Computed values

Nd$_{2}$Fe$_{2}$O$_{3}$Se$_{2}$(100) surface (I4/mmm, no. 139), 3.9 Å film / GGA-PBEsol / density of states within about 0.2 eV of the Fermi level: 0.834 states/eV per atom / spin polarisation near the Fermi level: 54.06 % / largest spin moment on one atom: 2.961 μB
Sr$_{3}$Lu$_{4}$O$_{9}$ (R3, no. 146), neutral Lu-site vacancy (site 4 of 4), 32-atom cell / r²SCAN / mean outward shift of the defect site's first shell of neighbours: 0.273 Å / largest shift of a host atom: 1.081 Å
Pb$_{3}$SnSe$_{2}$Te$_{2}$(010) surface (Cm, no. 8), 4.4 Å film / HSE06 / surface energy: 0.16 J/m2
CdZnO$_{2}$ (Cmc2$_{1}$, no. 36) / HSE06 / lattice constant a: 3.148 Å / lattice constant b: 12.67 Å / lattice constant c: 5.207 Å / density: 6.709 g/cm³ / mean distance to the nearest neighbour: 2.035 Å / shortest distance between two atoms: 1.970 Å
CaRhCoP$_{2}$ (I$\bar{4}$m2, no. 119), neutral antisite P on the Rh sublattice, 25-atom cell / r²SCAN+rVV10 / density of states within about 0.4 eV of the Fermi level: 0.422 states/eV per atom / spin polarisation near the Fermi level: 3.92 % / net spin moment of the cell: 5.239 μB / largest spin moment on one atom: 1.130 μB
SrSc$_{2}$O$_{4}$ (Cmcm, no. 63), Sc-site Bi, 1 in 12 / HSE06 / substitution energy: 7.32 eV
Sc$_{4}$Co$_{2}$Cu (R$\bar{3}$m, no. 166) / HISS / density of states within about 0.2 eV of the Fermi level: 0.436 states/eV per atom
chalcopyrite AgAlSe$_{2}$ / HSE06 / computed widest gap near the Fermi level: 2.316 eV / computed gap between filled and empty levels: 2.316 eV; vs expt.: band gap 2.55 eV
Pt$_{3}$SSe$_{2}$Te$_{3}$ (Cm, no. 8), neutral antisite Se on the Te sublattice (site 1 of 3), 27-atom cell, from the pure elements / optB86b-vdW (remark: doubtful: it includes the strain energy of another functional's geometry) / defect formation energy: -0.02 eV
MnSb$_{2}$(001) surface (Pa$\bar{3}$, no. 205), 12.9 Å film / GGA-PBEsol / mean distance to the nearest neighbour: 2.615 Å / distance between the film's outermost nuclei: 10.03 Å / shortest distance between two atoms: 2.544 Å
Li$_{17}$CoO$_{18}$ (R3m, no. 160), far pair / HSE06 / shortest distance between the two Co atoms: 4.017 Å
Sc$_{6}$IrTe$_{2}$ (P31m, no. 157), Ir-site Co, 1 in 6 / PET-OMat-S (machine-learned potential) / substitution energy: 1.43 eV